HSE predicts that In3PAs2 (Pmm2) (biaxially strained by +2% in the (001) plane) has a computed E_gap of 0.44 eV. In experiments on unstrained In3PAs2 (alloy, F-43m), the band gap is 0.7 eV (0 K, transmission edge and photoluminescence). r²SCAN+rVV10 predicts that B3 MgS has a computed E_gap of 4.12 eV. vdW-DF-C09 predicts that TiV2NbO8 (C2/m) has a computed E_gap of 0.00 eV. GGA-PBE gives InScN2 (P3m1) (on the lattice of InGaN2) a computed E_gap of 0.89 eV. GGA-PBE gives LiAg3Ir2O6 (C2/m) (-3% uniaxial strain along [010], other dimensions held) a computed E_gap of 0.00 eV. GGA-PBEsol predicts that CoPt2NiSi4 (Pm) (+1% axial strain in the [001] direction) has a computed E_gap of 0.00 eV. r²SCAN0 predicts that Al3PAsSb (P3m1) (in the Ga3PAsSb lattice) has a computed E_gap of 1.94 eV. LDA gives K3Cl2I (P-6m2) a computed E_gap of 3.15 eV.